Relaxed structures from a DFT study of Re on B's site in BN (F-43m)

They can include metastable forms and reference structures, such as a clean host or a free molecule. Learned potentials proposed many of the starting structures, and made any amorphous part.

A periodic cell (B63N64Re, charge +4), relaxed in DD-RSH-CAM with forces of up to 0.23 eV/Å left:
128
Lattice="-7.2194 0 7.2194 0 7.2194 7.2194 -7.2194 7.2194 0" pbc="T T T"
B -3.613 3.607 0.021
Re -7.22 7.213 0.042
B -1.913 1.905 0.076
B -5.313 5.308 0.074
B -3.637 1.819 1.824
B -5.401 3.583 1.823
B -1.826 3.63 1.823
B -3.59 5.394 1.823
B -1.907 0.048 1.897
B -0.056 1.901 1.898
B -7.17 5.312 1.9
B -5.32 7.165 1.897
N -2.715 2.709 2.708
N -4.511 4.505 2.708
N -6.316 6.309 2.708
N -8.131 8.124 2.709
B -3.614 0.012 3.608
B -5.399 1.82 3.584
B -1.826 1.819 3.629
B -7.207 3.606 3.608
B -3.613 3.606 3.61
B -0.02 3.607 3.608
B -9.028 5.412 3.627
B -5.401 5.394 3.629
B -1.827 5.393 3.583
B -7.224 7.216 3.633
B -3.613 7.201 3.608
B -5.419 9.021 3.627
N -4.511 2.709 4.503
N -6.316 4.51 4.507
N -2.716 4.505 4.503
N -8.125 6.315 4.508
N -4.517 6.31 4.507
N -9.929 8.123 4.507
N -6.322 8.118 4.508
N -8.13 9.923 4.507
B -5.324 0.06 5.314
B -7.156 1.896 5.312
B -0.068 5.317 5.313
B -1.903 7.151 5.314
B -3.591 1.819 5.396
B -9.023 3.625 5.413
B -5.401 3.629 5.396
B -1.826 3.584 5.396
B -10.814 5.416 5.412
B -7.219 5.418 5.417
B -3.636 5.394 5.396
B -9.022 7.22 5.417
B -5.425 7.212 5.417
B -7.228 9.014 5.417
B -3.632 9.016 5.413
B -5.423 10.807 5.413
N -6.312 2.716 6.302
N -8.124 4.51 6.313
N -4.516 4.509 6.307
N -9.929 6.315 6.313
N -6.321 6.314 6.312
N -2.725 6.304 6.301
N -11.722 8.128 6.302
N -8.126 8.118 6.312
N -4.518 8.117 6.313
N -9.93 9.923 6.307
N -6.322 9.922 6.313
N -8.135 11.717 6.302
B -5.324 1.895 7.165
B -7.222 3.635 7.214
B -3.614 3.606 7.203
B -1.903 5.318 7.166
B -9.022 5.418 7.22
B -5.424 5.416 7.212
B -10.805 7.218 7.213
B -7.224 7.216 7.216
B -3.642 7.214 7.214
B -9.023 9.016 7.212
B -5.425 9.015 7.22
B -7.225 10.798 7.214
N -8.133 2.715 8.127
N -9.93 4.509 8.123
N -6.322 4.51 8.116
N -11.724 6.307 8.127
N -8.126 6.314 8.116
N -4.517 6.314 8.116
N -9.93 8.118 8.116
N -6.321 8.119 8.116
N -2.724 8.127 8.127
N -11.715 9.944 8.114
N -8.125 9.922 8.115
N -4.516 9.924 8.122
N -9.951 11.708 8.115
N -6.313 11.718 8.126
N -13.401 8.258 8.222
N -8.27 13.398 8.223
B -5.418 3.626 9.02
B -7.227 5.417 9.014
B -3.634 5.41 9.02
B -9.023 7.213 9.014
B -5.424 7.22 9.015
B -10.814 9.022 9.02
B -7.22 9.015 9.015
B -9.029 10.806 9.02
N -8.13 4.509 9.921
N -9.931 6.31 9.921
N -6.322 6.314 9.919
N -11.718 8.117 9.939
N -8.125 8.117 9.919
N -4.516 8.123 9.922
N -13.541 9.941 9.939
N -9.929 9.921 9.922
N -6.316 9.924 9.922
N -11.738 11.73 9.922
N -8.125 11.711 9.939
N -9.949 13.534 9.939
B -5.42 5.413 10.808
B -7.223 7.216 10.796
B -9.026 9.019 10.808
B -10.833 10.826 10.827
N -8.137 6.302 11.71
N -9.942 8.115 11.714
N -6.309 8.13 11.71
N -11.736 9.923 11.73
N -8.122 9.934 11.715
N -13.543 11.716 11.713
N -9.93 11.728 11.73
N -11.723 13.536 11.713
N -8.208 8.195 13.414
N -13.456 13.453 13.406
N -9.938 9.931 13.533
N -11.726 11.72 13.533

A periodic cell (B63N64Re, charge -4), relaxed in DD-RSH-CAM:
128
Lattice="-7.2194 0 7.2194 0 7.2194 7.2194 -7.2194 7.2194 0" pbc="T T T"
N -2.702 2.711 2.699
N -4.511 4.519 2.7
N -6.32 6.327 2.71
N -8.113 8.12 2.71
B -3.609 3.613 3.606
B -5.428 5.422 3.606
B -7.22 7.221 3.603
B -9.018 9.011 3.606
N -4.508 2.713 4.506
N -6.32 4.516 4.508
N -2.702 4.52 4.508
N -8.121 6.319 4.506
N -4.514 6.321 4.506
N -9.924 8.12 4.506
N -6.314 8.127 4.508
N -8.119 9.927 4.505
B -5.425 3.612 5.415
B -7.222 5.41 5.404
B -3.609 5.427 5.416
B -9.03 7.218 5.403
B -5.412 7.226 5.407
B -10.826 9.015 5.415
B -7.215 9.029 5.406
B -9.014 10.832 5.415
B -5.686 0.206 5.702
B -7.002 1.519 5.713
N -8.117 4.519 6.304
N -4.508 4.523 6.309
N -9.921 6.323 6.304
N -6.315 6.323 6.311
N -2.723 6.327 6.311
N -8.117 8.126 6.311
N -4.516 8.128 6.308
N -11.689 8.169 6.349
N -9.917 9.933 6.309
N -6.312 9.925 6.308
N -8.115 11.715 6.31
N -6.271 2.747 6.352
B -7.215 3.614 7.21
B -9.025 5.416 7.202
B -5.409 5.418 7.22
B -10.825 7.227 7.21
B -7.216 7.224 7.217
B -3.609 7.229 7.221
B -9.022 9.032 7.22
B -5.41 9.031 7.217
B -10.823 10.837 7.227
B -7.211 10.831 7.221
B -12.57 9.09 7.288
B -9.049 12.608 7.259
N -8.119 2.733 8.111
N -9.921 4.521 8.114
N -6.312 4.525 8.12
N -11.712 6.323 8.11
N -8.117 6.324 8.115
N -4.514 6.321 8.116
N -9.915 8.129 8.121
N -6.315 8.125 8.113
N -2.73 8.125 8.114
N -8.12 9.926 8.117
N -4.512 9.928 8.117
N -11.68 9.978 8.14
N -9.958 11.703 8.109
N -6.314 11.709 8.115
N -13.344 8.329 8.301
N -8.313 13.339 8.287
B -9.013 3.622 9.011
B -10.82 5.429 9.011
B -7.208 5.424 9.026
B -9.017 7.233 9.027
B -5.409 7.224 9.029
B -12.629 7.25 9.019
B -14.417 9.032 9.016
B -10.816 9.042 9.03
B -7.216 9.031 9.03
B -3.614 9.012 9.016
B -12.618 10.843 9.03
B -9.027 10.834 9.027
B -5.428 10.825 9.017
B -10.826 12.633 9.027
B -7.253 12.63 9.013
B -9.022 14.408 9.008
N -8.116 4.525 9.923
N -9.917 6.325 9.923
N -6.31 6.323 9.918
N -8.117 8.131 9.919
N -4.509 8.124 9.917
N -9.934 9.932 9.905
N -6.316 9.93 9.918
N -11.727 11.726 9.905
N -8.115 11.718 9.935
N -9.94 13.545 9.932
N -11.7 8.129 9.95
N -13.533 9.961 9.952
B -9.011 5.431 10.836
B -10.831 7.242 10.822
B -7.199 7.242 10.841
B -12.625 9.037 10.827
B -5.42 9.019 10.825
B -9.011 9.073 10.834
B -14.418 10.829 10.82
B -10.819 10.841 10.818
B -7.267 10.816 10.839
B -12.586 12.648 10.832
B -9.031 12.628 10.817
B -10.841 14.393 10.836
N -8.198 10.016 11.636
N -11.641 13.462 11.634
N -8.109 6.332 11.738
N -9.968 8.135 11.683
N -6.298 8.139 11.669
N -11.729 9.931 11.719
N -13.526 11.689 11.678
N -9.923 11.736 11.718
B -9.084 7.283 12.599
B -10.83 9.046 12.624
B -12.614 10.83 12.622
B -9.02 10.821 12.583
B -14.383 12.567 12.591
B -10.836 12.639 12.582
N -13.308 13.247 13.332
N -8.393 8.348 13.351
N -9.972 9.976 13.529
N -11.68 11.687 13.528
Re -7.17 7.24 14.319
B -9.056 9.051 14.415
B -10.823 10.834 14.41
B -12.61 12.597 14.414

A periodic cell (B63N64Re, charge -2, net moment 2 μB), relaxed in DD-RSH-CAM with forces of up to 0.15 eV/Å left:
128
Lattice="-7.2194 0 7.2194 0 7.2194 7.2194 -7.2194 7.2194 0" pbc="T T T"
N -2.702 2.712 2.704
N -4.509 4.519 2.704
N -6.32 6.325 2.713
N -8.115 8.121 2.714
B -3.606 3.614 3.61
B -5.419 5.425 3.607
B -7.217 7.223 3.605
B -9.016 9.021 3.607
N -4.509 2.712 4.511
N -6.314 4.52 4.508
N -2.702 4.519 4.513
N -8.12 6.32 4.511
N -4.511 6.322 4.51
N -9.92 8.126 4.508
N -6.312 8.128 4.512
N -8.118 9.929 4.51
B -5.418 3.619 5.419
B -7.218 5.418 5.411
B -3.605 5.425 5.421
B -9.023 7.222 5.411
B -5.41 7.225 5.412
B -10.821 9.022 5.419
B -7.215 9.029 5.412
B -9.016 10.834 5.421
N -6.319 2.734 6.315
N -8.121 4.521 6.311
N -4.509 4.52 6.313
N -9.919 6.319 6.311
N -6.314 6.323 6.315
N -2.714 6.329 6.319
N -11.706 8.121 6.315
N -8.117 8.126 6.314
N -4.512 8.129 6.313
N -9.92 9.931 6.313
N -6.311 9.927 6.312
N -8.111 11.725 6.319
B -7.216 3.615 7.218
B -9.022 5.418 7.216
B -5.41 5.417 7.22
B -10.826 7.225 7.217
B -7.216 7.224 7.219
B -3.605 7.226 7.222
B -12.624 9.036 7.238
B -9.023 9.03 7.22
B -5.409 9.03 7.218
B -10.829 10.83 7.226
B -7.213 10.835 7.222
B -9.049 12.609 7.263
N -8.117 2.724 8.116
N -9.921 4.52 8.12
N -6.312 4.521 8.121
N -11.718 6.323 8.115
N -8.117 6.323 8.119
N -4.513 6.321 8.12
N -9.919 8.127 8.121
N -6.314 8.126 8.118
N -2.718 8.124 8.117
N -8.119 9.927 8.121
N -4.51 9.93 8.119
N -11.699 9.96 8.119
N -9.96 11.699 8.123
N -6.316 11.721 8.117
N -13.364 8.299 8.301
N -8.304 13.353 8.302
B -9.015 3.617 9.02
B -10.823 5.425 9.02
B -7.214 5.418 9.026
B -9.022 7.226 9.026
B -5.409 7.224 9.026
B -12.614 7.256 9.048
B -14.406 9.047 9.048
B -10.822 9.036 9.025
B -7.216 9.03 9.026
B -3.607 9.022 9.02
B -12.623 10.837 9.025
B -9.027 10.829 9.03
B -5.417 10.832 9.02
B -10.83 12.633 9.03
B -7.251 12.62 9.04
B -9.036 14.409 9.038
N -8.118 4.521 9.927
N -9.919 6.322 9.927
N -6.312 6.32 9.922
N -8.12 8.128 9.922
N -4.508 8.126 9.921
N -9.925 9.931 9.922
N -6.314 9.932 9.921
N -11.727 11.733 9.922
N -11.7 8.129 9.951
N -13.531 9.959 9.951
N -8.121 11.705 9.954
N -9.953 13.538 9.953
B -9.015 5.425 10.839
B -10.831 7.234 10.822
B -7.211 7.229 10.835
B -12.626 9.033 10.831
B -9.025 9.041 10.818
B -5.416 9.024 10.823
B -14.425 10.827 10.822
B -10.824 10.835 10.826
B -7.227 10.837 10.825
B -12.618 12.634 10.818
B -9.027 12.632 10.83
B -10.822 14.433 10.824
N -8.11 6.33 11.742
N -9.966 8.136 11.685
N -6.314 8.126 11.707
N -11.728 9.931 11.724
N -8.12 9.968 11.689
N -13.524 11.692 11.683
N -9.923 11.736 11.726
N -11.69 13.539 11.688
B -9.084 7.279 12.601
B -10.835 9.042 12.629
B -7.244 9.05 12.623
B -12.618 10.823 12.628
B -9.028 10.84 12.624
B -14.381 12.571 12.598
B -10.818 12.631 12.623
B -12.61 14.415 12.622
N -8.352 8.351 13.34
N -13.307 13.298 13.333
N -9.964 9.974 13.534
N -11.684 11.694 13.533
Re -7.195 7.233 14.332
B -9.061 9.06 14.412
B -10.824 10.834 14.427
B -12.598 12.593 14.41

A periodic cell (B63N64Re, charge -3, net moment 3 μB), relaxed in DD-RSH-CAM with forces of up to 0.30 eV/Å left:
128
Lattice="-7.2194 0 7.2194 0 7.2194 7.2194 -7.2194 7.2194 0" pbc="T T T"
N -2.707 2.713 2.7
N -4.516 4.519 2.7
N -6.321 6.33 2.715
N -8.12 8.126 2.71
B -1.798 1.806 3.604
B -3.614 3.615 3.608
B -5.43 5.421 3.609
B -7.22 7.225 3.602
N -4.514 2.711 4.509
N -6.325 4.515 4.508
N -2.707 4.519 4.507
N -8.123 6.322 4.506
N -4.519 6.322 4.506
N -9.919 8.129 4.503
N -6.316 8.131 4.508
N -8.12 9.932 4.506
B -5.433 3.608 5.418
B -1.799 3.617 5.417
B -7.222 5.409 5.406
B -3.618 5.424 5.416
B -9.022 7.221 5.406
B -5.415 7.225 5.408
B -10.821 9.025 5.418
B -7.217 9.033 5.408
B -6.994 1.472 5.748
N -6.279 2.732 6.348
N -8.118 4.514 6.305
N -4.516 4.519 6.309
N -9.913 6.317 6.308
N -6.319 6.323 6.311
N -2.738 6.322 6.308
N -11.686 8.124 6.315
N -8.118 8.128 6.311
N -4.522 8.13 6.309
N -9.92 9.935 6.31
N -6.316 9.931 6.308
N -8.12 11.726 6.313
B -7.213 3.603 7.205
B -3.608 3.619 7.225
B -9.017 5.411 7.208
B -5.415 5.416 7.215
B -1.837 5.411 7.241
Re -14.334 7.226 7.176
B -10.814 7.224 7.216
B -7.218 7.224 7.216
B -3.617 7.227 7.214
B -9.023 9.035 7.22
B -5.416 9.033 7.215
B -7.221 10.839 7.216
B -12.596 9.065 7.261
N -8.119 2.719 8.11
N -9.92 4.515 8.115
N -6.315 4.521 8.118
N -11.703 6.323 8.115
N -8.117 6.322 8.116
N -4.521 6.323 8.116
N -9.913 8.13 8.121
N -6.319 8.128 8.115
N -2.737 8.132 8.118
N -8.123 9.933 8.117
N -4.518 9.933 8.117
N -11.68 9.97 8.128
N -9.963 11.712 8.11
N -6.32 11.726 8.108
N -8.342 13.384 8.286
N -13.315 8.345 8.353
B -9.016 3.614 9.013
B -10.821 5.426 9.016
B -7.213 5.418 9.022
B -3.616 5.418 9.023
B -9.018 7.232 9.029
B -5.415 7.226 9.024
B -1.84 7.2 9.038
B -10.816 9.045 9.031
B -7.223 9.035 9.031
B -3.619 9.025 9.017
B -14.406 9.054 9.046
B -12.622 10.842 9.026
B -9.034 10.841 9.025
B -5.431 10.833 9.02
B -7.259 12.648 9.019
B -12.608 7.255 9.054
N -8.12 4.519 9.919
N -9.92 6.323 9.923
N -6.314 6.321 9.917
N -8.119 8.134 9.922
N -4.516 8.131 9.919
N -9.938 9.94 9.906
N -6.324 9.932 9.923
N -11.732 11.742 9.917
N -8.125 11.731 9.928
N -9.964 13.549 9.947
N -11.685 8.131 9.963
N -13.533 9.97 9.957
B -9.015 5.43 10.827
B -5.403 5.415 10.817
B -10.824 7.24 10.83
B -7.214 7.236 10.836
B -3.608 7.215 10.821
B -12.621 9.038 10.83
B -5.433 9.025 10.831
B -9.017 9.072 10.838
B -14.424 10.835 10.823
B -10.824 10.84 10.819
B -7.272 10.821 10.839
B -9.033 12.635 10.819
N -8.203 10.018 11.639
N -8.119 6.33 11.717
N -9.965 8.133 11.693
N -6.279 8.093 11.702
N -11.729 9.934 11.723
N -13.532 11.698 11.685
N -9.938 11.752 11.718
N -11.677 13.533 11.684
B -9.069 7.263 12.61
B -10.832 9.038 12.622
B -12.621 10.829 12.621
B -9.017 10.821 12.588
B -14.408 12.618 12.608
B -10.814 12.629 12.615
B -12.59 14.403 12.592
N -13.291 13.294 13.303
N -8.379 8.297 13.377
N -9.967 9.967 13.527
N -11.681 11.691 13.528
B -9.073 9.057 14.398
B -10.823 10.829 14.417
B -12.596 12.603 14.403
